Simulation summary

At the vdW-DF3-opt2 level, Ca2CuO3 (Immm) shows a cell volume per atom of 12.4 Å³ per atom. In the lab, it shows a volume of 12.56 Å³/atom (diffraction).
At the B3LYP level, CaCu5-type LaNi5 shows a cell volume per atom of 15.0 Å³ per atom. Measurements on it find a volume of 14.42 Å³/atom (diffraction).
At the r2SCAN0 level, tetragonal Mo5Si3 shows a cell volume per atom of 14.0 Å³ per atom. Experimentally, Mo5Si3 (I4/mcm) has a volume of 14.17 Å³/atom (diffraction).
According to PBE, HgSO4 (Pmn21) has a cell volume per atom of 14.0 Å³ per atom. Measurements on it find a volume of 12.65 Å³/atom (diffraction).
At the BEEF-vdW level, CoSb3 (Im-3) shows a cell volume per atom of 24.2 Å³ per atom. In experiments on it, the volume is 23.69 Å³/atom (diffraction).
According to HSE06, Cs2HgSn3S8 (P212121) has a cell volume per atom of 34.2 Å³ per atom. Experimentally, Cs2HgSn3S8 (P212121) has a volume of 30.25 Å³/atom (293 K, diffraction).
At the r2SCAN+D3 level, ferrosilite (FeSiO3) (Pbca) (remark: D3 may have made this false) shows a cell volume per atom of 10.9 Å³ per atom. Experiment gives it a volume of 10.94 Å³/atom (297 K, diffraction).
At the PBE level, C14 TaFe2 shows a cell volume per atom of 13.0 Å³ per atom.
At the SCAN level, cubic perovskite TlMnCl3 (Pm-3m) shows a cell volume per atom of 24.7 Å³ per atom.
According to revPBE, monoclinic InNbO4 has a cell volume per atom of 12.7 Å³ per atom. Experiment gives it a volume of 11.96 Å³/atom (diffraction).
At the r2SCAN+D3 level, Heusler Co2MnGe shows a cell volume per atom of 11.3 Å³ per atom.
At the HSEsol level, Fe2MnSi (Fm-3m) shows a cell volume per atom of 12.2 Å³ per atom. As measured, it has a volume of 10.92 Å³/atom (diffraction).
At the HSE06 level, lawsonite (CaAl2Si2O7(OH)2·H2O) (Cmcm) shows a cell volume per atom of 8.9 Å³ per atom. When it is measured, the volume is 8.88 Å³/atom (295 K, diffraction).
At the HSE06 level, Ru shows a cell volume per atom of 13.2 Å³ per atom. Measurements on Ru (P63/mmc) find a volume of 13.57 Å³/atom (diffraction).
According to PBE0, Hf5Sn3 (P63/mcm) has a cell volume per atom of 21.8 Å³ per atom. In experiments on Hf5Sn3 (P63/mcm), the volume is 21.79 Å³/atom (diffraction).
According to LAK, zircon-type TbPO4 has a cell volume per atom of 12.2 Å³ per atom. As measured, it has a volume of 12.19 Å³/atom (diffraction).